First-principles data

Re3WTe2S2Se4 in Pm
functional: r2SCAN+rVV10
volume per atom: 21.6 Å³/atom

hexagonal intermetallic TiAuAl in P6$_3$/mmc
functional: EAM (force field)
remark: doubtful: it relaxed to a cell whose proportions differ from the given one's by over 8%
volume per atom: 17.9 Å³/atom

fluorite americium(IV) oxide
functional: PBEsol+U
volume per atom: 13.1 Å³/atom
lab value: volume = 12.95 Å³/atom (diffraction)

orthorhombic BaCu$_2$Se$_2$ (barium copper selenide) in Pnma, (001) biaxial strain, ε = +3%
functional: BEEF-vdW
volume per atom: 23.7 Å³/atom
lab value: unstrained BaCu2Se2 (Pnma): volume = 21.78 Å³/atom (diffraction)

tetragonal lanthanum orthovanadate in I4$_1$/a
functional: PBEsol
volume per atom: 13.2 Å³/atom
lab value: LaVO4 (P21/c): volume = 13.91 Å³/atom (diffraction)

MoCo2Cu in I4/mmm
functional: PBEsol
volume per atom: 11.5 Å³/atom

cubic Rb$_2$LiNF$_6$ in Fm$\bar{3}$m
functional: PET-MAD-S 1.6+D3(BJ) (machine-learned potential)
volume per atom: 12.8 Å³/atom

monoclinic Hf$_2$ZrNbO$_8$ (hafnium zirconium niobium oxide) in C2/m
functional: SevenNet-l3i5 (machine-learned potential)
volume per atom: 12.8 Å³/atom

perfluoronaphthalene (C$_{10}$F$_8$), under an applied pressure of 1 GPa
functional: HSE06+D3
volume per atom: 11.6 Å³/atom
lab value: C10F8 (P21/c) at ambient pressure: volume = 11.76 Å³/atom (100 K, diffraction)

MoNi2Ga in P4/mmm
functional: MS2
volume per atom: 12.2 Å³/atom

cubic potassium metaniobate, under an applied pressure of 4 GPa
functional: WC
volume per atom: 12.4 Å³/atom
lab value: KNbO3 (P4mm) at ambient pressure: volume = 12.98 Å³/atom (diffraction)

Sc2ZrTiCo4 in P4/mmm
functional: r2SCAN+rVV10
remark: doubtful
volume per atom: 15.0 Å³/atom

hexagonal Ru$_2$B$_3$ (ruthenium boride) in P6$_3$/mmc
functional: PET-MAD-S 1.6 (machine-learned potential)
volume per atom: 9.4 Å³/atom
lab value: volume = 9.36 Å³/atom (diffraction)

tetragonal ordered Ge$_{0.5}$Si$_{0.5}$O$_2$ in P$\bar{4}$2$_1$m
functional: MACE-MPA-0 (machine-learned potential)
volume per atom: 8.9 Å³/atom

tetragonal TaNbSe (tantalum niobium selenide) in P4mm
functional: vdW-DF3-opt1
volume per atom: 18.6 Å³/atom

B2 PdAl, uniaxially strained by +0.5% along [111]
functional: MACE-MPA-0 (machine-learned potential)
volume per atom: 14.4 Å³/atom

CsAuBr₂I in I4/mmm
functional: PBEsol+D3(BJ)
volume per atom: 33.0 Å³/atom

trigonal In$_2$Ga$_2$NAs$_3$ in P3m1
functional: r²SCAN
volume per atom: 22.6 Å³/atom

tetragonal intermetallic LaY$_3$Ag$_2$ in P4/mmm, uniaxially strained by +3.6% along [110]
functional: BEEF-vdW
volume per atom: 28.5 Å³/atom

trigonal Hf$_2$ZrNbS$_8$ (hafnium zirconium niobium sulfide) in P3m1, under an applied pressure of 8 GPa
functional: optPBE-vdW
volume per atom: 19.3 Å³/atom

tetragonal tellurium disulfide in P4$_1$2$_1$2
functional: LDA
volume per atom: 23.9 Å³/atom

Ag3AsO4 in P-43n, at 4 GPa
functional: PET-MAD-S 1.6 (machine-learned potential)
volume per atom: 13.9 Å³/atom
lab value: Ag3AsO4 (P-43n) at ambient pressure: volume = 14.31 Å³/atom (diffraction)

rhombohedral intermetallic TiPt$_2$Al$_4$ in R$\bar{3}$m
functional: PBEsol
volume per atom: 15.6 Å³/atom

hexagonal ZrSiC$_2$ in P6$_3$mc
functional: r²SCAN
volume per atom: 13.4 Å³/atom

tetragonal intermetallic Hf$_2$TiRu in P4/mmm, (001) biaxial strain, ε = +1.5%
functional: PBEsol
volume per atom: 18.1 Å³/atom

In2AlPAs2 in P3m1, at 1.5 GPa
functional: SCAN
volume per atom: 24.9 Å³/atom

tetragonal SrTaNO$_2$ in P4mm
functional: SevenNet-l3i5 (machine-learned potential)
volume per atom: 13.7 Å³/atom

cubic ordered PdSi$_{1.5}$Ge$_{0.5}$ in Pn$\bar{3}$m
functional: PBEsol
volume per atom: 16.4 Å³/atom

tetragonal intermetallic Ta$_4$Pt$_5$Pd in P4/mmm
functional: r²SCAN
volume per atom: 16.0 Å³/atom

rhombohedral Bi$_2$SbGaS$_6$ in R3m
functional: r2SCAN+D3(BJ)-ATM
volume per atom: 23.9 Å³/atom

Sr2AuZn2Sb3 in P63/mmc, at 0.5 GPa
functional: vdW-DF2
volume per atom: 31.0 Å³/atom

rhombohedral CaTcF$_6$ (calcium technetium fluoride) in R$\bar{3}$, (0001) biaxial strain, ε = -1%
functional: PET-MAD-S 1.6 (machine-learned potential)
volume per atom: 18.2 Å³/atom